First-principles data

| crystal | symmetry | system | functional | remark | result | expt. |
|---|---|---|---|---|---|---|
| Ca2O6ScV | I4/m, #87 | (001)-plane biaxial strain: +2%, cell clamped out of plane | LDA | - | electron effective mass 0.89 electron masses | - |
| C4Ta2TiV | Pmmm, #47 | - | PBEsol | - | lattice constant a 3.075 Å; lattice constant b 4.344 Å; lattice constant c 6.154 Å; density 10.28 g/cm³; mean distance to the nearest neighbour 2.165 Å; shortest distance from C to its first shell of neighbours 2.162 Å | - |
| Mo2P4ReTa | Pmm2, #25 | +2% (001) biaxial strain | PBE | - | longest distance from P to its first shell of neighbours 2.530 Å; strain normal to the (001) plane -1.844 % | - |
| Al3C5Hf3 | P63/mmc, #194 | +2% (0001) biaxial strain | CHGNet 0.3.0 (machine-learned potential) | - | energy relative to the unstrained cell 10.05 meV/atom; mean in-plane stress, positive in tension 6.551 GPa | - |
| CdMgSe3Zn | P3m1, #156 | - | PBE+D3(BJ) | - | hole mass (harmonic mean over directions) 0.294 m_e | - |
| Cd4S4SeZn | Cm, #8 | uniaxial strain ε = -2.4% along [010] | Stillinger-Weber (force field) | - | energy relative to the unstrained cell 4.491 meV/atom; uniaxial stress, positive in tension -2.454 GPa | - |
| MnNi2Zr | Amm2, #38 | - | PET-OMat-S (machine-learned potential) | - | bulk modulus 126 GPa | - |
| Rb3NbO8 | I-42m | - | r2SCAN | - | volume 16.7 Å³ per atom | - |
| Al4S3Se | Pm, #6 | - | PBEsol | - | density 2.505 g/cm³; mean distance to the nearest neighbour 2.319 Å; lattice constant a 5.486 Å; lattice constant b 3.649 Å; lattice constant c 9.375 Å; β of the conventional cell 90.71 ° | - |
| rock salt germanium monoselenide | Fm-3m, #225 | - | LDA | - | volume 20.9 Å³ per atom | GeSe (Pnma): volume = 22.91 Å³/atom (diffraction) |
| MoSSe | P63mc, #186 | - | PBE+D3(BJ) | - | formation energy -0.85 eV per atom | - |
| La3O6Y | P3m1, #156 | uniaxial strain ε = -2% along [1-100] | PBE | doubtful | electron effective mass 1.59 electron masses | - |
| NbVO4 | Cmmm | +1.5% uniaxial strain along [001] | HSE06 | - | magnetic moment 0.33 μB per atom | - |
| AlCNbTi | P-6m2, #187 | +1% (0001) biaxial strain | PET-MAD-S 1.6 (machine-learned potential) | - | energy relative to the unstrained cell 2.554 meV/atom; mean in-plane stress, positive in tension 2.910 GPa | - |
| Ge2TiZr | P2/m, #10 | - | PBE | - | formation energy -0.52 eV per atom | - |
| TiZn2 | Fd-3m, #227 | relaxed from the R32 structure | PBEsol | - | density of states within about 0.4 eV of the Fermi level 0.741 states/eV per atom; spin polarisation near the Fermi level -13.81 %; largest spin moment on one atom 0.770 μB; energy relative to the P63/mmc structure -17.42 meV/atom | - |
| CdHgSeTe | R3m, #160 | external pressure of 1 GPa | LDA | - | lowest optical phonon at the zone centre (negative if imaginary) 21.87 cm⁻¹ | - |
| SbNbO4 | P-1 | on the lattice of AsNbO4 | r2SCAN | - | static dielectric constant 27.8 | - |
| AgF2Li | Pmn21, #31 | - | r2SCAN | - | calculated band gap 1.59 eV | - |
| GdGeRuSi | Immm, #71 | - | PBE+U | - | largest spin moment on one atom 6.910 μB | - |
| Ge2Si2W3Zr | Pmm2, #25 | - | PBE | - | density of states within about 0.2 eV of the Fermi level 0.456 states/eV per atom | - |
| anatase hafnia | - | - | LDA (VWN) | doubtful: it includes the strain energy of another functional's geometry | energy relative to the fluorite structure 11.79 meV/atom | - |
| Pb6S5Se | C2/m, #12 | -1.5% (001) biaxial strain | revTPSS | - | calculated smallest direct gap 0.317 eV | - |
| AlGaNP | P3m1, #156 | - | SevenNet-l3i5 (machine-learned potential) | without LO-TO splitting | highest zone-center phonon 621 cm⁻¹ | - |